We ran GLLB-SC on SrHgO2 (space group R-3m) (+1.5% biaxial strain in the (0001) plane, other dimensions held) and found that its calculated smallest direct gap is 5.076 eV. When NaYSe2 (space group No. 166) (biaxial ε∥ = -1.6%, (0001) plane) is calculated with HSE06@PBE, the calculated smallest direct gap is 3.646 eV. Experimentally, TiPd3 (Pm-3m) has a volume of 13.94 Å³/atom (diffraction). We ran LDA on L12 TiPd3 (space group No. 221) and found that its atomic volume is 14 Å3/atom. We ran PET-OMAD-S (machine-learned potential) on IrCu (space group No. 123) and found that its K0 is 234 GPa. When barium digermanide (space group No. 164) is calculated with GGA-PBEsol, the electronic density of states near the Fermi level (within about 0.2 eV) is 0.163 states/eV per atom, the average electron speed at the Fermi level is 4.414 10⁵ m/s, the Hill-averaged shear modulus GH is 30.66 GPa, the polycrystalline Young's modulus (Hill) is 76.14 GPa, the C11 is 92.41 GPa and the C12 is 27.63 GPa. We ran r²SCAN on L11 PtCu (space group R-3m) (+2% biaxial strain in the (0001) plane) and found that its lowest Γ-point phonon frequency excluding acoustic modes (imaginary reported as negative) is 118.1 1/cm. Experimentally, BaAlGeH (P3m1) has a = 4.345, c = 5.216 Å (300 K, diffraction). We ran GGA-PBEsol on BaAlGeH (space group No. 156) and found that its lattice constant a is 4.328 Å, its c lattice constant is 5.092 Å, its crystallographic density Dx is 4.785 g cm⁻³, its average nearest-neighbor distance is 2.148 Å and its mean separation ⟨d⟩ between barium and its 3 closest neighbors is 2.571 Å. In experiments on KCl (Fm-3m), the highest zone-centre phonon is 145.4 cm⁻¹. When potassium chloride is calculated with GGA-PBEsol (remark: without LO-TO splitting), the ω_max(Γ) is 139 1/cm.